Relaxed structures from a DFT study of Se on O's site in PbTiO3 (P4mm)

They can include metastable forms and reference structures, such as a clean host or a free molecule. Learned potentials proposed many of the starting structures, and made any amorphous part.

A periodic cell (O35Pb12SeTi12, charge +1, net moment 1 μB), relaxed in DD-RSH-CAM with forces of up to 0.16 eV/Å left:
60
Lattice="7.6846 -3.8423 4.4826 3.8423 7.6846 -4.4826 -3.8423 7.6846 4.4826" pbc="T T T"
O 3.84 5.768 -2.842
Ti 5.755 5.823 -2.431
O 1.91 5.806 -0.677
O 5.784 5.887 -0.721
O 2.048 9.601 -0.696
O 1.947 1.957 -0.545
Pb 3.957 3.983 0.049
Pb 7.654 3.862 0.144
Pb 3.749 7.63 0.174
Pb 0 7.694 0.194
Pb 0.005 11.485 0.163
Pb 7.695 7.623 0.252
Pb 3.79 11.538 0.253
Ti 1.922 1.93 1.427
O 1.931 0.006 1.457
O -0.008 1.933 1.456
O 3.841 1.936 1.466
O 1.912 3.851 1.47
O 5.744 -0.014 1.64
O 9.605 3.847 1.632
O -0.022 5.741 1.647
O 7.664 1.908 1.674
O 5.761 3.869 1.665
O 3.844 5.726 1.74
O 7.684 5.775 1.709
O -0.001 9.613 1.729
O 1.933 11.524 1.701
O 1.876 7.661 1.758
O 5.759 7.658 1.846
O 3.819 9.58 1.821
Ti 5.71 1.933 2.06
Ti 9.581 1.926 2.097
Ti 1.911 5.699 2.117
Ti 9.653 5.754 2.079
Ti 5.76 5.774 2.231
Ti 1.937 9.591 2.212
Ti 5.751 9.587 2.254
O 5.651 1.919 3.773
O 1.88 5.616 3.824
O 5.649 -1.824 3.895
Se 1.926 1.929 3.899
O -1.832 5.65 3.913
O 5.782 5.725 3.948
O 1.936 9.619 3.917
O 5.739 9.579 3.983
Pb 7.559 0.138 4.493
Pb 0.135 7.57 4.503
Pb 7.564 11.422 4.519
Pb 3.918 3.899 4.692
Pb 3.854 7.682 4.657
O 5.751 0.012 6.125
O 0.01 5.759 6.114
O 5.769 7.667 6.192
O 3.859 1.924 6.343
O 5.799 3.851 6.279
O 3.857 5.783 6.28
O 1.908 3.853 6.351
Ti 5.758 1.904 6.689
Ti 1.909 5.759 6.671
Ti 5.776 5.775 6.668

A periodic cell (O35Pb12SeTi12, charge +2, net moment 2 μB), relaxed in DD-RSH-CAM with forces of up to 0.19 eV/Å left:
60
Lattice="7.6846 -3.8423 4.4826 3.8423 7.6846 -4.4826 -3.8423 7.6846 4.4826" pbc="T T T"
O 3.842 5.762 -2.868
Ti 5.746 5.841 -2.432
O 2.009 5.887 -0.673
O 5.739 5.893 -0.721
O 2.06 9.568 -0.681
O 1.94 1.943 -0.569
Pb 3.972 3.994 0.012
Pb 7.66 3.846 0.155
Pb 0.002 7.686 0.156
Pb 0.014 11.51 0.156
Pb 3.748 7.629 0.252
Pb 7.696 7.598 0.284
Pb 3.782 11.554 0.268
Ti 1.945 1.939 1.363
O 1.925 0.005 1.461
O -0.003 1.938 1.469
O 3.838 1.926 1.484
O 1.928 3.856 1.477
O 9.613 3.855 1.623
O -0.017 5.755 1.649
O 5.752 -0.018 1.652
O 7.669 1.925 1.709
O 5.745 3.874 1.665
O 3.85 5.767 1.666
O 7.677 5.77 1.733
O 1.916 7.668 1.7
O -0.01 9.588 1.714
O 1.921 11.52 1.692
O 3.83 9.587 1.834
O 5.756 7.66 1.879
Ti 5.71 1.935 2.074
Ti 9.596 1.947 2.098
Ti 1.899 5.69 2.096
Ti 9.673 5.744 2.096
Ti 5.754 5.758 2.243
Ti 1.938 9.601 2.203
Ti 5.745 9.582 2.298
O 5.652 1.919 3.785
O 1.9 5.629 3.804
O 5.66 -1.807 3.902
Se 1.911 1.896 3.864
O -1.828 5.652 3.91
O 1.931 9.606 3.906
O 5.706 5.663 3.96
O 5.735 9.583 4.022
Pb 7.536 0.124 4.494
Pb 0.145 7.571 4.501
Pb 7.571 11.435 4.506
Pb 3.848 7.701 4.657
Pb 3.896 3.89 4.783
O 5.758 0.012 6.13
O 0.01 5.757 6.122
O 5.757 3.841 6.227
O 3.848 5.749 6.229
O 5.766 7.662 6.213
O 3.846 1.911 6.352
O 1.909 3.846 6.352
Ti 5.79 5.788 6.63
Ti 5.758 1.901 6.688
Ti 1.897 5.767 6.679

A periodic cell (O35Pb12SeTi12, charge +5, atomic moments summing to 0.8 μB), relaxed in r2SCAN with forces of up to 0.21 eV/Å left:
60
Lattice="7.6846 -3.8423 4.4826 3.8423 7.6846 -4.4826 -3.8423 7.6846 4.4826" pbc="T T T"
O 3.802 5.761 -2.69
Ti 5.732 5.745 -2.248
O 1.879 9.623 -0.582
O 1.953 1.86 -0.46
O 5.739 5.811 -0.489
O 1.915 5.823 -0.415
Pb 4.057 3.895 0.011
Pb 7.714 7.639 0.132
Pb 3.95 7.759 0.058
Pb -0.098 11.516 0.133
Pb 7.687 3.824 0.177
Pb 3.399 11.471 0.294
Ti 1.918 1.667 1.352
O 1.954 -0.12 1.615
O 1.953 3.799 1.58
O 0.009 5.707 1.603
O 3.849 5.834 1.55
Ti 1.888 5.953 1.558
O 5.77 -0.121 1.698
O 3.768 1.85 1.737
O 5.722 3.833 1.731
O 9.583 3.808 1.746
O 7.679 5.769 1.699
O 1.885 7.738 1.697
O 5.768 7.758 1.673
O -0.016 9.605 1.729
O 0.093 1.871 1.8
O 7.682 1.872 1.767
O 3.805 9.611 1.804
O 1.799 11.502 1.915
Ti 5.699 1.881 2.093
Ti 9.651 5.746 2.132
Ti 5.758 5.794 2.1
Ti 9.577 1.926 2.238
Ti -1.883 9.626 2.206
Ti 5.755 9.62 2.229
Ti 1.89 9.59 2.298
Se 1.928 3.734 3.326
O 1.946 5.454 3.579
O 5.754 1.846 3.868
O 5.793 5.782 3.89
O 5.786 -2.003 3.969
O -1.878 5.635 3.951
O 5.781 9.605 4.002
O 1.864 9.527 4.055
Pb 7.448 0.074 4.387
Pb 7.64 4.044 4.43
Pb 0.15 7.413 4.52
Pb 7.519 11.313 4.523
Pb 3.876 7.668 4.654
Pb 4.252 3.818 4.785
O 5.787 -0.04 6.125
O 1.959 3.781 6.076
O 3.884 1.919 6.248
O -0.009 5.658 6.246
O 3.905 5.696 6.244
O 5.893 3.828 6.321
O 5.751 7.674 6.298
Ti 5.805 1.849 6.667
Ti 1.925 5.658 6.689

A periodic cell (O35Pb12SeTi12, charge +6), relaxed in HSE06 with forces of up to 0.14 eV/Å left:
60
Lattice="7.6846 -3.8423 4.4826 3.8423 7.6846 -4.4826 -3.8423 7.6846 4.4826" pbc="T T T"
O 3.785 5.745 -2.687
Ti 5.707 5.768 -2.266
Ti 1.89 5.773 -2.175
O 1.941 9.76 -0.584
O 5.747 5.774 -0.535
O 1.921 1.877 -0.429
O 1.917 5.773 -0.369
Pb 4.068 3.881 0.037
Pb 7.701 7.621 0.137
Pb 3.946 7.732 0.086
Pb 7.707 3.818 0.183
Pb 3.353 11.489 0.303
Ti 1.918 1.705 1.386
O 0.02 5.709 1.602
O 3.849 5.794 1.564
Ti 1.905 5.915 1.623
O 1.942 -0.081 1.665
O 5.771 -0.114 1.685
O 0.057 1.885 1.745
O 3.791 1.858 1.682
O 5.74 3.824 1.708
O 7.684 5.779 1.697
O 1.92 7.704 1.721
O 5.752 7.755 1.67
O 3.806 9.67 1.682
O 7.701 1.861 1.787
O 1.91 3.772 1.836
O 9.587 3.809 1.81
O -0.021 9.589 1.77
O 1.81 11.504 1.789
Ti 5.719 1.893 2.109
Ti 5.774 5.767 2.111
Ti 9.65 5.755 2.15
Ti -1.891 9.645 2.239
Ti 5.776 9.62 2.169
Ti 1.889 9.574 2.257
Se 1.861 3.772 3.579
O 1.946 5.479 3.674
O 5.783 -2.055 3.873
O 5.748 1.907 3.86
O -1.838 5.54 3.904
O 5.777 5.711 3.871
O 5.768 9.651 3.906
O 1.925 9.556 3.984
Pb 7.446 0.052 4.405
Pb 7.647 4.006 4.498
Pb 0.146 7.45 4.55
Pb 7.552 7.681 4.629
Pb 7.487 11.337 4.56
Pb 3.883 7.683 4.677
Pb 4.29 3.831 4.762
O 1.95 3.805 5.941
O 5.776 -0.037 6.077
O 3.888 1.939 6.204
O 5.879 3.819 6.247
O -0.035 5.631 6.154
O 3.928 5.675 6.221
O 5.752 7.661 6.331
Ti 5.806 1.823 6.635
Ti 1.937 5.662 6.623

A periodic cell (O35Pb12SeTi12, charge +5, atomic moments summing to 0.9 μB), relaxed in HSE06 with forces of up to 0.16 eV/Å left:
60
Lattice="7.6846 -3.8423 4.4826 3.8423 7.6846 -4.4826 -3.8423 7.6846 4.4826" pbc="T T T"
O 3.784 5.764 -2.662
Ti 5.728 5.744 -2.231
Ti 1.893 5.768 -2.193
O 1.852 9.622 -0.594
O 5.746 5.795 -0.497
O 1.925 1.856 -0.433
O 1.897 5.816 -0.388
Pb 4.057 3.881 0.055
Pb 7.731 7.634 0.135
Pb 3.947 7.752 0.085
Pb 7.705 3.813 0.185
Pb -0.124 11.518 0.167
Pb 3.378 11.492 0.286
Ti 1.907 1.67 1.381
O 3.848 5.833 1.548
O 0.011 5.697 1.615
Ti 1.88 5.955 1.597
O 5.777 7.772 1.624
O 1.935 -0.105 1.666
O 5.784 -0.13 1.662
O 3.784 1.83 1.694
O 1.964 3.781 1.671
O 5.725 3.826 1.723
O 7.683 5.767 1.666
O 1.874 7.729 1.71
O -0.026 9.605 1.742
O 0.071 1.881 1.791
O 7.695 1.864 1.763
O 9.575 3.8 1.768
O 3.795 9.622 1.764
O 1.794 11.507 1.903
Ti 5.721 1.873 2.089
Ti 9.638 5.741 2.148
Ti 5.775 5.797 2.077
Ti -1.89 9.624 2.241
Ti 5.766 9.632 2.173
Ti 1.896 9.602 2.289
Se 1.923 3.735 3.406
O 1.947 5.45 3.604
O 5.758 1.834 3.835
O 5.815 5.801 3.833
O 5.796 -2.051 3.892
O -1.924 5.645 3.93
O 5.793 9.634 3.915
O 1.896 9.533 4.019
Pb 7.44 0.062 4.441
Pb 7.65 4.058 4.47
Pb 7.501 11.305 4.547
Pb 0.153 7.429 4.558
Pb 3.891 7.669 4.676
Pb 4.311 3.84 4.752
O 1.955 3.79 5.99
O 5.777 -0.04 6.129
O 3.892 1.942 6.197
O -0.026 5.663 6.23
O 3.935 5.687 6.225
O 5.898 3.833 6.328
O 5.757 7.673 6.325
Ti 1.935 5.645 6.642
Ti 5.783 1.856 6.674

A periodic cell (O35Pb12SeTi12, charge +4), relaxed in HSE06 with forces of up to 0.11 eV/Å left:
60
Lattice="7.6846 -3.8423 4.4826 3.8423 7.6846 -4.4826 -3.8423 7.6846 4.4826" pbc="T T T"
O 3.848 5.743 -2.807
Ti 5.781 5.804 -2.436
O 5.937 5.89 -0.685
O 1.974 5.777 -0.575
O 1.943 9.578 -0.609
O 2.024 2.001 -0.472
Pb 3.876 4.018 0.028
Pb 7.629 3.787 0.064
Pb 0.028 11.475 0.134
Pb 3.812 11.512 0.147
Pb -0.005 7.713 0.172
Pb 3.757 7.692 0.156
Pb 7.654 7.354 0.335
Ti 1.672 1.893 1.372
O 1.849 -0.009 1.452
O -0.104 1.957 1.586
O 5.726 0.032 1.654
O 7.708 1.91 1.726
O 1.957 3.792 1.659
O 5.7 3.838 1.687
O 9.6 3.831 1.676
O -0.045 5.718 1.682
O 7.627 5.702 1.71
O 3.838 5.793 1.671
O 1.898 7.676 1.703
O 5.836 7.681 1.674
O 3.877 9.563 1.721
O 1.968 11.526 1.69
O -0.004 9.629 1.761
O 3.768 1.834 1.926
Ti 5.876 1.947 2.134
Ti 1.876 5.708 2.113
Ti 9.637 1.918 2.164
Ti 5.672 5.732 2.215
Ti 9.578 5.68 2.151
Ti 1.933 9.601 2.188
Ti -1.885 9.671 2.213
Ti 5.752 9.619 2.253
Se 2.987 1.74 3.499
O 5.405 -1.722 3.903
O 5.867 1.937 3.871
O -1.928 5.685 3.875
O 1.889 5.755 3.851
O 5.701 5.771 3.948
O 1.924 9.615 3.926
O 5.743 9.574 3.993
Pb 0.107 7.541 4.408
Pb 7.491 0.196 4.461
Pb 7.538 11.301 4.454
Pb 3.842 7.703 4.631
Pb 3.896 4.117 4.795
O -0.007 5.795 6.022
O 5.602 -0.013 6.067
O 5.772 7.676 6.234
O 3.792 1.99 6.284
O 1.879 3.877 6.295
O 5.765 3.897 6.275
O 3.824 5.834 6.38
Ti 5.693 1.94 6.629
Ti 1.835 5.826 6.646

A periodic cell (O35Pb12SeTi12, charge +3, atomic moments summing to 0.8 μB), relaxed in HSE06 with forces of up to 0.14 eV/Å left:
60
Lattice="7.6846 -3.8423 4.4826 3.8423 7.6846 -4.4826 -3.8423 7.6846 4.4826" pbc="T T T"
O 3.843 5.75 -2.871
Ti 5.759 5.798 -2.463
O 5.772 5.809 -0.719
O 2.03 5.834 -0.61
O 1.996 9.555 -0.623
O 2.099 1.983 -0.547
Pb 3.925 4.053 -0.023
Pb 7.596 3.801 0.142
Pb 0.023 7.708 0.145
Pb 0.027 11.499 0.103
Pb 3.807 11.527 0.132
Pb 3.793 7.671 0.151
Pb 7.726 7.447 0.255
Ti 1.693 1.896 1.293
O 1.903 0.009 1.43
O -0.079 1.907 1.484
O 1.897 3.846 1.482
O 9.601 3.824 1.645
O -0.011 5.769 1.647
O 1.946 11.522 1.642
O 5.671 0.053 1.722
O 5.668 3.814 1.728
O 3.849 5.78 1.653
O 1.927 7.68 1.675
O 0.01 9.623 1.679
O 3.886 9.593 1.71
O 7.656 1.915 1.809
O 7.636 5.693 1.778
O 5.792 7.671 1.786
Ti 9.619 1.937 2.134
Ti 1.907 5.709 2.079
Ti 9.579 5.71 2.136
Ti 1.95 9.604 2.148
O 3.642 1.926 2.176
Ti 5.783 1.944 2.246
Ti 5.705 5.765 2.245
Ti 5.757 9.58 2.273
Se 2.527 1.944 3.562
O 1.911 5.717 3.824
O 5.601 -1.907 3.916
O -1.816 5.685 3.899
O 1.903 9.617 3.88
O 5.768 1.94 3.98
O 5.682 5.762 3.986
O 5.683 9.597 4.017
Pb 0.115 7.49 4.426
Pb 7.497 11.338 4.429
Pb 7.525 0.199 4.481
Pb 3.798 7.723 4.67
Pb 3.94 4.062 4.806
O 0.01 5.75 6.072
O 5.743 -0.029 6.168
O 5.775 7.69 6.209
O 1.945 3.84 6.268
O 5.772 3.891 6.266
O 3.839 5.832 6.306
O 3.839 1.938 6.38
Ti 5.731 1.907 6.647
Ti 5.831 5.823 6.628
Ti 1.868 5.765 6.671

A periodic cell (O35Pb12SeTi12, charge +2), relaxed in HSE06 with forces of up to 0.26 eV/Å left:
60
Lattice="7.6846 -3.8423 4.4826 3.8423 7.6846 -4.4826 -3.8423 7.6846 4.4826" pbc="T T T"
O 3.839 5.766 -2.948
Ti 5.735 5.85 -2.427
O 5.585 5.979 -0.694
O 2.243 6.1 -0.676
O 2.163 9.404 -0.658
O 1.945 1.94 -0.562
Se 5.514 9.333 -0.594
Pb 3.962 4.002 -0.006
Pb -0.006 7.701 0.121
Pb -0.001 11.525 0.138
Pb 7.665 3.833 0.151
Pb 7.718 7.591 0.168
Pb 3.76 11.572 0.17
Pb 3.733 7.633 0.349
O 1.901 -0.008 1.411
O -0.012 1.933 1.413
Ti 1.941 1.914 1.425
O 1.94 3.863 1.53
O 9.628 3.857 1.539
O 3.823 1.902 1.569
O 3.849 5.831 1.603
O 5.775 -0.002 1.671
O 7.697 1.964 1.749
O 5.705 3.876 1.67
O 0.008 5.786 1.657
O 1.964 7.676 1.653
O -0.002 9.553 1.698
O 7.696 5.724 1.808
O 1.873 11.531 1.77
O 5.741 7.645 1.902
O 3.805 9.571 1.858
Ti 5.72 1.931 2.099
Ti 9.656 2 2.07
Ti 1.873 5.685 2.116
Ti 9.687 5.729 2.097
Ti 1.916 9.651 2.228
Ti 5.806 5.754 2.254
Ti 5.745 9.579 2.267
O 5.663 1.908 3.835
O 1.913 5.659 3.847
O 5.739 -1.849 3.906
O -1.881 5.708 3.911
O 5.709 5.669 3.99
O 1.907 9.603 3.958
O 5.734 9.585 4.017
Pb 7.604 11.464 4.4
Pb 7.53 0.082 4.498
Pb 0.129 7.581 4.508
Pb 3.86 3.848 4.717
Pb 3.861 7.696 4.652
O 5.818 -0.006 6.205
O 5.739 3.836 6.203
O 3.852 5.746 6.202
O -0.009 5.806 6.214
O 5.79 7.688 6.236
O 3.833 1.89 6.305
O 1.899 3.834 6.307
Ti 5.78 5.777 6.621
Ti 5.743 1.904 6.668
Ti 1.898 5.758 6.659

A periodic cell (O35Pb12SeTi12, charge +1, atomic moments summing to 0.8 μB), relaxed in HSE06:
60
Lattice="7.6846 -3.8423 4.4826 3.8423 7.6846 -4.4826 -3.8423 7.6846 4.4826" pbc="T T T"
O 3.84 5.768 -2.835
Ti 5.755 5.818 -2.424
O 5.785 5.886 -0.687
O 2.048 9.603 -0.663
O 1.948 1.957 -0.552
O 1.912 5.806 -0.647
Pb 3.951 3.978 0.031
Pb 7.657 3.862 0.125
Pb 0.01 11.492 0.139
Pb 3.751 7.629 0.156
Pb 7.696 7.623 0.222
Pb 0.004 7.688 0.166
Pb 3.789 11.539 0.226
Ti 1.92 1.929 1.44
O 1.929 -0.001 1.467
O -0.015 1.934 1.464
O 3.844 1.934 1.478
O 1.912 3.855 1.483
O 5.741 -0.012 1.641
O 9.605 3.847 1.639
O -0.02 5.738 1.646
O 7.663 1.908 1.683
O 5.76 3.868 1.668
O 3.845 5.727 1.741
O 7.683 5.771 1.712
O 0.004 9.612 1.71
O 1.93 11.524 1.705
O 1.876 7.662 1.757
O 5.759 7.662 1.845
O 3.825 9.579 1.818
Ti 5.712 1.933 2.065
Ti 9.581 1.926 2.1
Ti 1.913 5.704 2.12
Ti 9.648 5.754 2.086
Ti 5.761 5.775 2.231
Ti 1.938 9.592 2.206
Ti 5.752 9.589 2.257
O 5.649 1.919 3.805
O 5.645 -1.825 3.913
Se 1.922 1.924 3.898
O -1.833 5.648 3.931
O 1.883 5.62 3.853
O 1.936 9.619 3.937
O 5.783 5.727 3.972
O 5.739 9.58 4.007
Pb 7.564 0.133 4.475
Pb 0.129 7.576 4.484
Pb 7.569 11.427 4.5
Pb 3.852 7.686 4.634
Pb 3.918 3.898 4.666
O 5.749 0.01 6.125
O 0.008 5.759 6.116
O 5.77 7.671 6.184
O 3.855 1.927 6.339
O 5.801 3.846 6.267
O 3.853 5.784 6.267
O 1.91 3.85 6.351
Ti 5.778 5.773 6.643
Ti 5.757 1.904 6.683
Ti 1.91 5.759 6.665

A periodic cell (O35Pb12SeTi12), relaxed in HSE06 with forces of up to 0.10 eV/Å left:
60
Lattice="7.6846 -3.8423 4.4826 3.8423 7.6846 -4.4826 -3.8423 7.6846 4.4826" pbc="T T T"
O 3.828 5.775 -2.828
Ti 5.761 5.804 -2.41
O 5.758 5.899 -0.672
O 1.901 5.813 -0.642
O 2.035 9.576 -0.644
O 1.938 1.949 -0.546
Pb 3.933 3.957 0.034
Pb 7.673 3.858 0.129
Pb 3.783 7.646 0.141
Pb 7.711 7.619 0.129
Pb 3.777 11.552 0.134
Pb 0.002 7.694 0.172
Pb 0.001 11.502 0.156
O 1.917 -0.006 1.459
O -0.019 1.918 1.469
Ti 1.906 1.919 1.53
O 3.85 1.931 1.466
O 1.904 3.869 1.459
O 9.606 3.84 1.636
O 5.751 -0.011 1.65
O 7.667 1.914 1.668
O 5.755 3.864 1.653
O -0.02 5.749 1.658
O 3.848 5.723 1.732
O -0.001 9.606 1.712
O 7.691 5.731 1.751
O 1.88 7.668 1.754
O 5.766 7.657 1.826
O 3.821 9.588 1.811
O 1.889 11.533 1.759
Ti 5.72 1.932 2.055
Ti 9.588 1.933 2.107
Ti 1.919 5.72 2.108
Ti 9.63 5.762 2.102
Ti 5.776 5.777 2.219
Ti 1.941 9.604 2.205
Ti 5.75 9.588 2.224
O 5.662 1.933 3.796
O 1.902 5.627 3.844
O 5.715 -1.895 3.916
Se 1.927 1.922 3.913
O -1.897 5.71 3.938
O 1.942 9.604 3.937
O 5.787 5.738 3.958
O 5.744 9.579 3.975
Pb 7.579 0.116 4.506
Pb 0.11 7.588 4.508
Pb 7.583 11.442 4.489
Pb 3.897 3.885 4.64
Pb 3.857 7.677 4.632
O 5.793 0.004 6.196
O 0.004 5.797 6.181
O 5.769 7.675 6.184
O 3.858 1.923 6.311
O 5.795 3.85 6.261
O 1.919 3.852 6.32
O 3.856 5.787 6.25
Ti 5.74 1.907 6.687
Ti 1.912 5.742 6.666
Ti 5.77 5.763 6.657

A periodic cell (O35Pb12SeTi12, charge +2, atomic moments summing to 1.6 μB), relaxed in HSE06:
60
Lattice="7.6846 -3.8423 4.4826 3.8423 7.6846 -4.4826 -3.8423 7.6846 4.4826" pbc="T T T"
O 3.844 5.762 -2.871
Ti 5.746 5.839 -2.427
O 2.022 5.891 -0.651
O 5.742 5.901 -0.689
O 2.067 9.565 -0.651
O 1.941 1.942 -0.574
Pb 3.972 4.001 -0.005
Pb 7.654 3.857 0.139
Pb 0.006 7.684 0.131
Pb 0.021 11.508 0.133
Pb 3.753 7.627 0.228
Pb 3.784 11.554 0.243
Pb 7.698 7.597 0.262
Ti 1.945 1.94 1.377
O 1.926 0.007 1.47
O -0.003 1.94 1.476
O 3.836 1.926 1.495
O 1.93 3.855 1.485
O 5.75 -0.012 1.649
O 9.611 3.854 1.619
O -0.013 5.752 1.644
O 7.668 1.923 1.718
O 5.741 3.871 1.67
O 3.849 5.768 1.674
O 7.677 5.768 1.742
O 1.916 7.665 1.708
O -0.005 9.585 1.697
O 1.921 11.523 1.699
O 3.832 9.587 1.829
O 5.756 7.66 1.883
Ti 5.709 1.936 2.084
Ti 9.598 1.946 2.092
Ti 1.902 5.694 2.106
Ti 9.669 5.743 2.1
Ti 5.754 5.756 2.248
Ti 1.937 9.602 2.196
Ti 5.745 9.583 2.293
O 5.64 1.914 3.82
O 1.898 5.624 3.839
O 5.658 -1.805 3.915
Se 1.906 1.894 3.887
O -1.825 5.652 3.925
O 1.927 9.608 3.926
O 5.706 5.665 3.991
O 5.731 9.588 4.041
Pb 7.537 0.122 4.475
Pb 0.141 7.572 4.48
Pb 7.575 11.442 4.488
Pb 3.843 7.696 4.632
Pb 3.893 3.885 4.751
O 5.755 0.005 6.132
O 0.005 5.756 6.122
O 5.758 3.833 6.218
O 3.844 5.748 6.216
O 5.766 7.668 6.203
O 3.843 1.912 6.348
O 1.908 3.843 6.35
Ti 5.79 5.785 6.609
Ti 5.761 1.899 6.677
Ti 1.898 5.769 6.666

A periodic cell (O35Pb12SeTi12, charge +6), relaxed in DD-RSH-CAM with forces of up to 0.13 eV/Å left:
60
Lattice="7.6846 -3.8423 4.4826 3.8423 7.6846 -4.4826 -3.8423 7.6846 4.4826" pbc="T T T"
O 3.787 5.745 -2.686
Ti 5.71 5.775 -2.268
Ti 1.888 5.769 -2.177
O 1.977 9.813 -0.61
O 5.743 5.78 -0.545
O 1.952 1.88 -0.43
O 1.916 5.775 -0.372
Pb 4.087 3.876 0.029
Pb 11.31 3.657 0.095
Pb 3.967 7.745 0.104
Pb 7.711 3.826 0.192
Pb 7.704 7.631 0.16
Pb -0.124 11.534 0.153
Pb 3.365 11.484 0.341
Ti 1.921 1.699 1.371
O 0.012 5.721 1.598
O 3.839 5.788 1.55
Ti 1.907 5.931 1.587
O 1.949 -0.085 1.667
O 5.767 -0.115 1.667
O 0.054 1.866 1.707
O 3.787 1.876 1.668
O 5.739 3.82 1.694
O 7.691 5.775 1.702
O 1.937 7.715 1.69
O 5.739 7.749 1.69
O 3.807 9.675 1.684
O 7.7 1.855 1.799
O 1.857 3.76 1.834
O 9.587 3.804 1.797
O -0.024 9.575 1.756
O 1.819 11.499 1.809
Ti 5.709 1.895 2.098
Ti 5.769 5.77 2.104
Ti 9.662 5.773 2.137
Ti -1.889 9.641 2.247
Ti 5.783 9.621 2.186
Ti 1.88 9.568 2.255
Se 1.804 3.788 3.536
O 1.941 5.472 3.636
O 5.736 1.886 3.839
O 5.785 5.706 3.845
O 5.754 -2.049 3.881
O -1.802 5.484 3.913
O 5.776 9.629 3.915
O 1.896 9.527 3.971
Pb 7.44 0.072 4.396
Pb 7.611 4.011 4.508
Pb 0.17 7.465 4.553
Pb 3.894 7.688 4.692
Pb 4.249 3.82 4.794
O 1.965 3.804 6.015
O 5.793 -0.026 6.067
O 3.896 1.929 6.228
O -0.03 5.623 6.156
O 3.931 5.691 6.232
O 5.869 3.816 6.267
O 5.767 7.658 6.338
Ti 1.939 5.656 6.64
Ti 5.821 1.824 6.653

A periodic cell (O35Pb12SeTi12, charge +5, atomic moments summing to 0.9 μB), relaxed in DD-RSH-CAM:
60
Lattice="7.6846 -3.8423 4.4826 3.8423 7.6846 -4.4826 -3.8423 7.6846 4.4826" pbc="T T T"
O 3.777 5.739 -2.662
Ti 5.733 5.746 -2.237
Ti 1.888 5.764 -2.18
O 1.859 9.628 -0.596
O 5.751 5.775 -0.512
O 1.904 1.829 -0.419
O 1.891 5.806 -0.379
Pb 4.066 3.878 0.038
Pb 7.731 7.636 0.147
Pb 3.963 7.77 0.093
Pb 7.712 3.82 0.193
Pb -0.117 11.533 0.195
Pb 3.402 11.499 0.294
Ti 1.898 1.662 1.386
O 3.838 5.836 1.537
O 5.782 -0.127 1.646
O 0.003 5.701 1.617
Ti 1.881 5.959 1.586
O 5.787 7.771 1.619
O 1.929 -0.104 1.707
O 3.785 1.827 1.665
O 1.964 3.773 1.668
O 5.71 3.82 1.707
O 7.686 5.754 1.667
O 1.878 7.734 1.691
O 3.812 9.624 1.745
O 0.064 1.874 1.794
O 7.696 1.86 1.779
O 9.578 3.791 1.772
O -0.035 9.602 1.762
O 1.813 11.499 1.881
Ti 5.719 1.875 2.075
Ti 5.769 5.793 2.061
Ti 9.642 5.744 2.154
Ti 5.782 9.636 2.174
Ti -1.896 9.618 2.268
Ti 1.901 9.6 2.277
Se 1.941 3.745 3.382
O 1.955 5.438 3.575
O 5.743 1.825 3.811
O 5.791 5.778 3.802
O 5.768 -2.057 3.889
O -1.943 5.641 3.934
O 5.818 9.629 3.907
O 1.89 9.537 3.999
Pb 7.427 0.095 4.447
Pb 7.655 4.089 4.483
Pb 0.158 7.455 4.572
Pb 7.492 11.3 4.565
Pb 3.9 7.672 4.698
Pb 4.3 3.838 4.763
O 1.973 3.795 6.025
O 5.78 -0.037 6.134
O 3.904 1.948 6.197
O -0.022 5.666 6.221
O 3.933 5.699 6.221
O 5.883 3.844 6.329
O 5.75 7.666 6.336
Ti 1.934 5.644 6.648
Ti 5.786 1.863 6.687

A periodic cell (O35Pb12SeTi12, charge +4), relaxed in DD-RSH-CAM with forces of up to 0.11 eV/Å left:
60
Lattice="7.6846 -3.8423 4.4826 3.8423 7.6846 -4.4826 -3.8423 7.6846 4.4826" pbc="T T T"
O 3.847 5.73 -2.831
Ti 5.776 5.806 -2.438
O 5.91 5.87 -0.696
O 1.996 5.788 -0.592
O 1.932 9.562 -0.626
O 1.998 1.975 -0.461
Pb 3.882 4.027 0.033
Pb 7.634 3.785 0.066
Pb 0.002 7.725 0.18
Pb 3.755 7.696 0.16
Pb 0.03 11.464 0.15
Pb 3.817 11.516 0.163
Pb 7.654 7.351 0.348
Ti 1.667 1.898 1.378
O 1.844 -0.006 1.462
O -0.105 1.972 1.578
O 5.723 0.034 1.67
O 7.714 1.915 1.73
O 1.954 3.795 1.65
O 5.698 3.829 1.69
O 9.612 3.831 1.68
O -0.042 5.732 1.661
O 7.626 5.699 1.695
O 3.843 5.789 1.656
O 1.907 7.675 1.71
O 5.841 7.672 1.69
O 3.879 9.569 1.716
O 1.966 11.52 1.683
O -0.014 9.621 1.785
O 3.776 1.84 1.93
Ti 5.885 1.947 2.135
Ti 1.877 5.712 2.103
Ti 9.582 5.678 2.141
Ti 9.639 1.921 2.157
Ti 5.673 5.725 2.209
Ti 1.941 9.599 2.184
Ti -1.894 9.666 2.23
Ti 5.756 9.617 2.257
Se 3.005 1.731 3.489
O 1.864 5.752 3.833
O 5.393 -1.71 3.904
O 5.885 1.945 3.864
O -1.913 5.702 3.859
O 5.672 5.757 3.935
O 1.96 9.624 3.908
O 5.757 9.579 3.988
Pb 0.112 7.531 4.419
Pb 7.49 0.21 4.47
Pb 7.547 11.296 4.463
Pb 3.848 7.703 4.642
Pb 3.888 4.127 4.798
O -0.011 5.797 6.027
O 5.594 -0.012 6.074
O 3.79 1.983 6.3
O 1.875 3.879 6.32
O 5.75 3.903 6.261
O 5.757 7.668 6.252
O 3.817 5.841 6.36
Ti 5.693 1.945 6.623
Ti 1.83 5.829 6.658
